First-principles data

1. HfTiSbP (11-20) surface in #186, 9.3 Å film: PET-OMat-S (machine-learned potential) surface energy 1.44 J m-2
2. half-Heusler LiZnN, point defect Hg_Li, 1 in 16: PBE+D3(BJ) calculated maximum gap around the Fermi energy 0.706 eV, calculated energy separation between the highest filled and lowest empty states 0.000 eV; vs observed: undoped LiZnN (F-43m): band gap 1.98 eV (photoacoustic spectroscopy)
3. MoAl12 (001) surface in #204, 11.4 Å film: PBE work function Φ 4.05 eV
4. ordered Ga0.5Al0.5N (11-20) surface in #156, 9.4 Å film: PBE+D3(BJ) electron affinity χ 3.45 eV
5. Ga2AlNP2 in Imm2, (100) surface, 7.3 Å film: WC (remark: doubtful: it includes the strain energy of another functional's geometry) surface energy 0.90 J m-2
6. GaS in P-6m2, sheet, 4 layers: PBE+D3(BJ) ionization potential 5.71 eV; vs observed: GaS (P63/mmc): ionisation energy 6.5 eV
7. CuSi2N3 in Cmc21, (110) surface, 14.2 Å film: r2SCAN calculated Eg^dir 2.344 eV
8. Fe3Co2Ni (100) surface in #65, 3.9 Å film: PBE surface energy 2.13 J m-2